Simulation summary

DFT-LDA run on Zr4AuGe (I422) finished: V/N = 19.6 Å^3/atom
r²SCAN run on Ta₂GaB (Cm) finished: V/N = 14.9 Å^3/atom
GGA-PBEsol run on W₂IrPt (P4/mmm) finished: V/N = 14.9 Å^3/atom
GGA-PBEsol run on CrMo₂Ru₆Si₃ (Immm) finished: V/N = 13.2 Å^3/atom
EAM (force field) run on Cu8Ag (I4/mmm) finished: V/N = 12.6 Å^3/atom
DFT-LDA run on aluminum diboride (P6/mmm), +1.2% [112̄0] uniaxial strain finished: V/N = 8.4 Å^3/atom
r²SCAN run on LaAl3 (Pmmn) finished: V/N = 22.2 Å^3/atom
SOGGA11 run on Hf2IrNi3 (R-3m) finished: V/N = 15.1 Å^3/atom
HSE run on MnGaAl (P4₂/mmc) (remark: doubtful) finished: V/N = 17.9 Å^3/atom
r²SCAN run on Al₅PAsSb₃ (Imm2) finished: V/N = 26.1 Å^3/atom
r²SCAN+SOC run on Ba₂Rh₂Al (R3̄m) finished: V/N = 32.7 Å^3/atom
PET-OMat-S (machine-learned potential) run on SrNi₂Sb₂ (P3̄m1) finished: V/N = 23.8 Å^3/atom
LAK run on MoTiSi3C5 (P3m1) finished: V/N = 11.6 Å^3/atom
SevenNet-l3i5 (machine-learned potential) run on HfCuAl (P4/nmm) finished: V/N = 16.6 Å^3/atom
r²SCAN run on sodium tellurite (P321) finished: V/N = 15.4 Å^3/atom; vs experimental value: Na2TeO3 (P21/c): volume = 14.67 Å³/atom (diffraction)
MACE-MPA-0 (machine-learned potential) run on RbNaNb₂O₆ (Pm) finished: V/N = 14.0 Å^3/atom
GGA-PBEsol run on Y₆SnSiC₂ (Fm3̄m) finished: V/N = 22.0 Å^3/atom
mBEEF run on YScSn (P4/nmm) finished: V/N = 26.3 Å^3/atom
PET-MAD-S 1.6 (machine-learned potential) run on Ga₂S₂Te (Cc) finished: V/N = 25.8 Å^3/atom
GFN1-xTB (tight binding) run on cubic boron phosphide finished: V/N = 12.0 Å^3/atom; vs experimental value: volume = 11.68 Å³/atom (diffraction)
DFT-LDA run on BiSbSeTe₂ (R3̄m) finished: V/N = 30.3 Å^3/atom
r²SCAN run on Ge4S2SeTe (Cm), at 1.5 GPa finished: V/N = 22.6 Å^3/atom
r²SCAN+D3(BJ) run on In5As4P (Imm2) finished: V/N = 27.5 Å^3/atom
mBEEF run on Hf₂GaC (P6₃/mmc) finished: V/N = 15.8 Å^3/atom